Computed values

| Formula | Space group | System | Functional | Remark | Calculated bandgap [eV] | experiment |
|---|---|---|---|---|---|---|
| ZnCd$_4$S$_4$Te | Imm2, orthorhombic | - | PBEsol | - | 0.4 | - |
| Cu$_4$Sc$_2$Lu$_2$O$_4$Se$_3$S | I4mm, tetragonal | - | optB88-vdW | - | 1.2 | - |
| Zn$_2$HgSSe$_2$(010) surface | Imm2, orthorhombic | 8.1 Å film | HSE06 | - | 1.9 | - |
| Cu$_2$Pt$_2$Y(100) surface | I4/mmm, tetragonal | 3.7 Å film | r2SCAN | - | 0.0 | - |
| NdOBr | P4/nmm, tetragonal | - | HSE06+SOC | - | 3.9 | - |
| CaIrNiP2 | I-4m2 | (100) surface, 3.9 Å film | HSE06 | - | 0.0 | - |
| ZnSr$_2$NAs(100) surface | P2$_1$/m, monoclinic | 6.5 Å film | r2SCAN | - | 0.6 | - |
| IrNbSr | P4/nmm, tetragonal | - | LDA | - | 0.0 | - |
| HfTe$_5$ | Cm, monoclinic | - | N12-SX | - | 0.6 | HfTe5 (Cmcm): band gap = 0.01 eV (single crystal, 15 K, ARPES) |
| Ga$_2$InTe$_3$ | Cm, monoclinic | ultrathin sheet, 1 layer | HLE16 | - | 1.8 | - |
| Cr$_2$V(010) surface | Cmcm, orthorhombic | 12.2 Å film | PBEsol | - | 0.0 | - |
| ZrHfCSi | P4/mmm, tetragonal | - | r²SCAN+SOC | - | 0.0 | - |
| MgLaIrGe2 | - | (100) film, about 12 Å thick | PBEsol | - | 0.0 | - |
| Zn$_2$Cd$_3$S$_2$Te$_3$(11$\bar{2}$0) surface | R3m, rhombohedral | 4.3 Å film | PBEsol | - | 2.2 | - |
| Pd$_4$YSb$_2$(001) surface | P4$_2$/mnm, tetragonal | 10.8 Å film | PBEsol | - | 0.0 | - |
| In$_8$TeS$_2$Se$_5$ | Pm, monoclinic | - | rVV10 | doubtful: the gap is so narrow that the bands may be crossed or inverted | 0.1 | - |